Simulation summary

ZnV2Te4 [C2/m] by PBEsol -> theoretical E_gap 0.0 eV
CsVTe3 [C222_1] by PBEsol+DMFT -> theoretical E_gap 0.0 eV
Na2Al2SSe3 [C2] by LDA -> theoretical E_gap 2.7 eV
NiB [Cmcm], -4.5% uniaxial strain along [010], other dimensions held by HISS -> theoretical E_gap 0.0 eV; vs measured: unstrained NiB (Cmcm): band gap 0 eV (metallic, no gap)
Ba2HfPtO6 [Fm-3m] by DD-r2SCANH+SOC -> theoretical E_gap 3.8 eV
Rh2Ni2Mg3In [Fmmm], -1.5% biaxial strain in the (100) plane by HSE03 -> theoretical E_gap 0.0 eV
V4FeW3 [Im-3m], [110]–[001] shear strain: +5.4% by r2SCAN+rVV10 -> theoretical E_gap 0.0 eV
TiPd2 [I4/mmm], -2% uniaxial strain parallel to [001] by HSE06 -> theoretical E_gap 0.0 eV
cubic zinc sulphide, -1% uniaxial strain parallel to [001] by HSE06 -> theoretical E_gap 3.4 eV; vs measured: unstrained ZnS (zincblende, F-43m): band gap 3.8 eV (direct)
MgTeO4 [I-4] by PBEsol -> theoretical E_gap 3.0 eV
Zr2TaCN [C2] by r2SCAN-L -> theoretical E_gap 0.0 eV
B3N2P [I-4m2], at 9 GPa by DSH -> theoretical E_gap 2.2 eV
In5N2As3 [Imm2] by HSE06 -> theoretical E_gap 0.0 eV
Al2GaB2P5 [Cm] by DSH -> theoretical E_gap 1.2 eV
ZrAg2In [P4mm] by r2SCAN -> theoretical E_gap 0.0 eV
Ga2Te5 (digallium pentatelluride) [I4/m] by PBE0-1/3 -> theoretical E_gap 2.7 eV; vs measured: Ga2Te5 (I4/m): smallest direct gap 1.36 eV (film, optical absorption corrected for scattering)